InCu2Sb (space group P-6m2) by GGA-PBEsol => atomic volume 18.3 Å³ per atom
ordered ZnS0.5Se0.5 (space group P-4m2), -1% biaxial strain in the (001) plane by r²SCAN+rVV10 => atomic volume 20.7 Å³ per atom
CdHgS2 (space group P3m1) by RPBE => atomic volume 26.9 Å³ per atom
NaI (space group Fm-3m) by GGA-PBE => atomic volume 34.9 Å³ per atom; vs experiment: volume 33.90 Å³/atom (diffraction)
bcc lithium, at 0.5 GPa by MEAM (force field) => atomic volume 20.5 Å³ per atom; vs experiment: Li (Im-3m) at ambient pressure: volume 21.63 Å³/atom (293 K, diffraction)
VNbCN (space group P3m1) by GGA-PBE => atomic volume 9.9 Å³ per atom
hexagonal close-packed lead by PET-OMat-S (machine-learned potential) => atomic volume 32.4 Å³ per atom; vs experiment: volume 29.31 Å³/atom (diffraction)
rutile tin dioxide, at 4 GPa by revPBE+D3 => atomic volume 12.6 Å³ per atom; vs experiment: SnO2 (P42/mnm) at ambient pressure: volume 11.92 Å³/atom (diffraction)
ordered CsI0.5Cl0.5 (space group P4/mmm) by LDA => atomic volume 37.7 Å³ per atom
ordered Ga0.5Al0.5P (space group P-4m2), +2.4% biaxial strain in the (110) plane by r²SCAN => atomic volume 20.9 Å³ per atom
double perovskite barium indium niobate by GGA-PBEsol => atomic volume 14.1 Å³ per atom
rutile-type rhodium dioxide, -1.5% biaxial strain in the (110) plane by GGA-PBE => atomic volume 10.4 Å³ per atom
tetragonal SrC2 (space group I4/mmm), +2% uniaxial strain along [110] by CHGNet 0.3.0 (machine-learned potential) => atomic volume 19.5 Å³ per atom; vs experiment: unstrained SrC2 (I4/mmm): volume 19.09 Å³/atom (diffraction)
rock-salt lead selenide, +3.6% uniaxial strain along [001] by GGA-PBEsol => atomic volume 29.3 Å³ per atom; vs experiment: unstrained PbSe (Fm-3m): volume 28.67 Å³/atom (298 K, diffraction)
NaYSe2 (space group R-3m) by LDA => atomic volume 24.0 Å³ per atom
ordered Sc0.5Al0.5N (space group R3m) by r²SCAN+rVV10 => atomic volume 12.4 Å³ per atom
antifluorite magnesium silicide, -1.6% uniaxial strain along [111] by WC => atomic volume 20.9 Å³ per atom; vs experiment: unstrained Mg2Si (Fm-3m): volume 21.34 Å³/atom (diffraction)
CsCl-type MgAg, at 5 GPa by PET-MAD-S 1.6 (machine-learned potential) => atomic volume 16.8 Å³ per atom; vs experiment: MgAg (Pm-3m) at ambient pressure: volume 16.85 Å³/atom (diffraction)
Li2O (space group Fm-3m), -3% biaxial strain in the (001) plane by LDA => atomic volume 7.5 Å³ per atom; vs experiment: unstrained Li2O (Fm-3m): volume 8.18 Å³/atom (diffraction)
Hg2ZnSe3 (space group P3m1) by GGA-PBEsol => atomic volume 26.7 Å³ per atom
ordered Mg0.5Zn0.5Se (space group P3m1) by PET-OMAD-S (machine-learned potential) => atomic volume 24.2 Å³ per atom
Co3RuAl4 (space group Im-3m) by GGA-PBEsol => atomic volume 11.8 Å³ per atom
graphite (carbon) (space group P63/mmc), -3% uniaxial strain along [11-20] by LDA => atomic volume 8.4 Å³ per atom; vs experiment: unstrained C (P63/mmc): volume 8.82 Å³/atom (diffraction)
calcite calcium carbonate (space group R-3c), at 5 GPa by GGA-PBEsol => atomic volume 11.5 Å³ per atom; vs experiment: CaCO3 (R-3c) at ambient pressure: volume 12.29 Å³/atom (298 K, diffraction)
zircon (ZrSiO4) by rigid-ion Morse (force field) => atomic volume 10.9 Å³ per atom; vs experiment: volume 10.97 Å³/atom (diffraction)
B1 scandium arsenide by GGA-PBE => atomic volume 20.6 Å³ per atom; vs experiment: volume 20.39 Å³/atom (diffraction)
aluminum arsenide by GFN1-xTB (tight binding) => atomic volume 21.7 Å³ per atom; vs experiment: volume 22.67 Å³/atom (diffraction)
ordered In0.25Ga0.25Al0.5N (space group I-4) by GGA-PBEsol => atomic volume 11.8 Å³ per atom
dinickel silicide (space group I4/mmm) by MACE-MPA-0 (machine-learned potential) (remark: doubtful) => atomic volume 12.6 Å³ per atom; vs experiment: Ni2Si (P63/mmc): volume 10.51 Å³/atom (diffraction)
B2 LaHg by GGA-PBEsol => atomic volume 28.3 Å³ per atom; vs experiment: volume 28.25 Å³/atom (diffraction)
RhCuAl (space group F-43m) by SevenNet-0 (machine-learned potential) => atomic volume 15.4 Å³ per atom
NbAs (space group I41md) by GGA-PBEsol => atomic volume 17.2 Å³ per atom; vs experiment: volume 17.39 Å³/atom (diffraction)